Calculated properties

M'-yttrium orthotantalate, (010) facet, 16.6 Å film by HSE06@PBE -> theoretical VBM–CBM gap 6.04 eV [experiment: YTaO4 (P2/c): optical gap 5.1 eV (at an unstated temperature, from absorption and luminescence, on a powder)]
InGaAl2N4 (space group P-42m) by GGA-PBEsol -> theoretical widest DOS gap near the Fermi level E_F 1.883 eV, theoretical gap between the highest occupied and lowest unoccupied levels 1.883 eV
rock-salt indium(III) phosphide by revPBE -> formation energy per atom 0.02 eV per atom [experiment: InP (F-43m): formation enthalpy -88.7 kJ/mol (298 K)]
MgCdSSe (space group P3m1), (11-20) surface, 8.3 Å film by r²SCAN -> E_vac − E_CBM 3.70 eV
Li3LaBi2 (space group P-3m1), (10-10) surface, 16.2 Å film by GGA-PBEsol (remark: doubtful: the gap is so narrow that the bands may be crossed or inverted) -> theoretical VBM–CBM gap 0.09 eV
monoclinic ZrO2 (space group P21/c) by GGA-PBEsol -> formation energy per atom -3.52 eV per atom [experiment: formation enthalpy -1100.6 kJ/mol (baddeleyite)]
VFe2Al (space group Fm-3m), (110) surface, 8.0 Å film by RPBE (remark: doubtful) -> theoretical VBM–CBM gap 0.00 eV
ZrSiC₂ (space group P3m1, #156), neutral carbon monovacancy (VC) (next to 4 Zr), 32-atom cell by GGA-PBE (remark: doubtful: the moment doesn't fit the electron count, so bands are partly filled on this k-mesh) -> theoretical widest DOS gap near the Fermi level E_F 0.394 eV, theoretical gap between the highest occupied and lowest unoccupied levels 0.000 eV
rock-salt hafnium monocarbide (space group Fm-3m, #225), (001) facet, 7.0 Å film by r²SCAN (remark: doubtful: it includes the strain energy of another functional's geometry) -> γ_surf 1.93 J m⁻² [experiment: HfC (phase not stated): mean surface energy 2.13 J/m² (1723 K, multiphase equilibrium)]
ScCd₃ (space group P6₃/mmc, #194) by r²SCAN+rVV10 -> density of states within about 0.4 eV of the Fermi energy 0.539 states/eV per atom
ordered Ga₀.₇₅Al₀.₂₅As (space group P3m1, #156), (11-20) facet, 10.0 Å film by HSE06+D3(BJ) -> theoretical E_g^dir 2.173 eV [experiment: Ga0.75Al0.25As (alloy, F-43m): band gap 1.81 eV (film, 300 K, direct, reflectivity)]
TiIr₂Al (space group P4/mmm, #123), neutral iridium monovacancy (VIr), 32-atom cell, from the pure elements by GGA-PBE -> formation enthalpy 1.97 eV